| Crystal | Symmetry | Case | experiment | Theory | Remark | Result |
|---|---|---|---|---|---|---|
| w-AlN | - | at 10 GPa | AlN (P63mc) at ambient pressure: C44 124.6 GPa (single crystal, 300 K) | MACE-MPA-0+D3(BJ) (machine-learned potential) | - | elastic stiffness coefficient c44 122.9 GPa |
| diamond cubic Si | - | - | volume 20.02 Å³/atom (diffraction) | DFT (LDA) | - | average volume per atom 19.6 Å^3/atom |
| Gd2Cu6P5 | I4/mmm | - | - | PBE+U | - | magnetic moment per atom 1.09 Bohr magnetons per atom |
| wurtzite GeSi | P6_3mc | - | - | DFT (r2SCAN) | - | longitudinal sound speed in the polycrystalline material 6.577 km/s; isotropic aggregate VS 4.032 km/s; Debye temperature derived from elastic moduli 478.2 K |
| K2NiO2 | I4/mmm | -3.6% biaxial strain in the (001) plane | - | PW91 | - | lowest optical phonon frequency at Γ (imaginary shown as negative) 92.41 1/cm |
| LaZn2 | P6/mmm | at 1 GPa | - | DFT-PBE | - | D(E) averaged from about 0.2 eV below to about 0.2 eV above EF 0.788 states/eV per atom; average Fermi velocity 4.198 10⁵ m/s |
| Ca6Cl6PSb | P4/mmm | - | - | PET-OMAD-S (machine-learned potential) | - | bulk elastic modulus 39 GPa |
| AlInP2 | P-4m2 | -3% uniaxial strain along [001], other dimensions held | - | MACE-MPA-0 (machine-learned potential) | - | strain energy per atom 8.197 meV atom⁻¹; uniaxial stress σ (positive in tension) -3.732 GPa |
| t-O2Zr | - | +3% uniaxial strain along [001] | unstrained O2Zr (P42/nmc): volume 11.13 Å³/atom (diffraction) | rigid-ion Morse (force field) | doubtful: this method may have relaxed the cell to another structure than the given one | average volume per atom 11.2 Å^3/atom |
| HfSi2Zr | Pmmm | - | - | DFT (LDA) | - | a-axis lattice constant 3.811 angstrom; length of lattice vector b 3.828 angstrom; c-axis length 4.607 angstrom; ρ_calc 8.052 g cm⁻³; average distance from each atom to its closest neighbor 2.701 angstrom |
| As2Ba3Hg3P | P-6 | - | - | PBEsol+D3(BJ) | - | D(E) averaged from about 0.2 eV below to about 0.2 eV above EF 0.424 states/eV per atom |
| B20 GeMn | - | +0.75% biaxial strain in the (001) plane | unstrained GeMn (B20, P213): ordered moment 1.81 μB (for Mn, neutron powder diffraction) | DFT-PBEsol | - | spin polarization ratio near the Fermi energy -0.14 %; maximum spin magnetic moment on a single atom 2.033 μ_B; strain energy per atom 1.084 meV atom⁻¹; direction-averaged in-plane stress σip (positive for tension) 2.264 GPa |